Calculations on wurtzite BN (uniaxial [1-100] strain of -2.4%) with GW (G₀W₀@PBEsol) yield a calculated direct band gap of 10.20 eV. Measurements on BN (hexagonal layered, P63/mmc) find a smallest direct gap of 6.36 eV (film, 300 K, photocurrent excitation spectroscopy).
Calculations on Ti3Co2Al2 [No. 12] ((001) in-plane biaxial strain of +0.75%) with MACE-MPA-0 (machine-learned potential) yield a volume of 14.4 Å³ per atom.
With HSE06, we obtain for Nb2WMoO8 [No. 12] a magnetic moment of 0.12 μ_B/atom.
Calculations on Au2NiSn [No. 216] with LDA yield a formation energy of 0.00 eV atom⁻¹.
Calculations on a sheet of CoCl2 (+4% uniaxial strain along a shortest lattice vector) with GGA-PBE yield an ionization potential (IP) of 6.31 eV.
With GGA-PBEsol, we obtain for Hf3Si3N8 [No. 6] (remark: doubtful) a hole effective mass (harmonic mean over directions) of 1.692 m_e.
With GGA-PBEsol, we obtain for In4Te2SeS [No. 42] (under 2 GPa) a volume of 26.2 Å³ per atom.
With GGA-PBEsol, we obtain for Au4C3 [No. 166] (under 5 GPa) a relative change in volume ΔV/V_0 of -3.329 %.
Calculations on cubic CaTiO3 with PBE0 yield a calculated band gap of 4.16 eV. In the lab, CaTiO3 (orthorhombic, Pnma) shows a band gap of 3.6 eV.
Calculations on cubic NaTaO3 [Pm-3m] (-1.5% uniaxial strain along [001]) with GGA-PBE yield a theoretical density of 6.697 g/cm^3, a nearest-neighbor distance averaged over all atoms of 2.142 Å, a minimum distance from Na to its nearest neighbors of 2.798 Å, a longest Na bond length in the first coordination shell of 2.822 Å and a mean lateral strain ε_lat of 0.208 %. Experiment gives unstrained NaTaO3 (perovskite type, Pnma) a density of 7.119 g/cm³ (X-ray cell volume).
Calculations on HfZrTaN3 [P-3m1] with MACE-MPA-0 (machine-learned potential) yield a min. optical phonon freq. at Γ (imag. as negative) of 43.39 cm^-1.
With PET-OMat-S (machine-learned potential), we obtain for Ta2TiVO8 [No. 44] (remark: without LO-TO splitting) an ω_max(Γ) of 790 cm^-1.
With GFN1-xTB (tight binding), we obtain for MoSSe [Cm] (remark: doubtful) a hole effective mass (harmonic mean over directions) of 2.225 m_e.
With GGA-PBE, we obtain for ScNbO4 [No. 115] (remark: doubtful: it includes the strain energy of another functional's geometry) a formation energy of -3.10 eV atom⁻¹.
Calculations on cubic perovskite SrTaO3 with GGA-PBE yield an incompressibility of 183 GPa.
With r²SCAN, we obtain for NaGaSeTe [No. 99] a mean density of states in a window of roughly ±0.2 eV centred on E_F of 0.315 states/eV per atom and a Fermi-surface average of v_F of 8.143 10⁵ m/s.